Computed values

Sc3Ru3GeSi2 [P-62m] by r²SCAN → volume 15.7 Å³ per atom
YRh2Ga3 [P6/mmm] by r²SCAN → volume 16.9 Å³ per atom
ScMgRh2 [P4/mmm] by r²SCAN → volume 15.6 Å³ per atom
Y3CSe2 [Immm] by r²SCAN → volume 21.5 Å³ per atom
Zr15N16 [P-1] by r²SCAN → volume 12.3 Å³ per atom
Nd2CuGe2O8 [Cm] by r2SCAN+U → volume 12.9 Å³ per atom
Nb2Fe3Ir [R-3m] by r²SCAN → volume 14.3 Å³ per atom
CsCuZrTeS2 [Cmcm] by r2SCAN+rVV10 → volume 27.7 Å³ per atom
Li3RhO3 [R-3] by r²SCAN → volume 8.9 Å³ per atom
ScNi2Ag [P4/mmm] by r²SCAN → volume 14.1 Å³ per atom
Cs3NbCl8 [P63mc] by r2SCAN+rVV10 → volume 32.4 Å³ per atom
C3H10I3NO3Pb [C2] by r2SCAN+rVV10 → volume 15.2 Å³ per atom; vs lab value: volume 15.68 Å³/atom (293 K, diffraction)
Ba2Mo3As3 [P-6m2] by r²SCAN → volume 24.3 Å³ per atom
NaDyS2 [R-3m] by r²SCAN → volume 22.6 Å³ per atom
Ba2AlNbO6 [R-3m] by r²SCAN → volume 13.4 Å³ per atom
Cs2Li2CeSe4 [C2/m] by r2SCAN+rVV10 → volume 29.2 Å³ per atom
Mg2Pt3Sn2 [R3m] by r²SCAN → volume 18.5 Å³ per atom
C3H6N8O [P21/c] by r2SCAN+rVV10 → volume 9.2 Å³ per atom; vs lab value: volume 9.62 Å³/atom (116 K, diffraction)
TaV2Ga2 [C2/m] by r²SCAN → volume 14.8 Å³ per atom
Hf5Te8 [C2/m] by r2SCAN+rVV10 → volume 28.3 Å³ per atom
Mg2Ag2Au [C2/m] by r²SCAN → volume 17.6 Å³ per atom
RbSiHSe3 [C2/m] by r2SCAN+rVV10 → volume 25.2 Å³ per atom
BaCaAuSi3 [Fmmm] by r²SCAN → volume 24.0 Å³ per atom
Rb2CrAs2 [Ibam] by r2SCAN+rVV10 → volume 32.1 Å³ per atom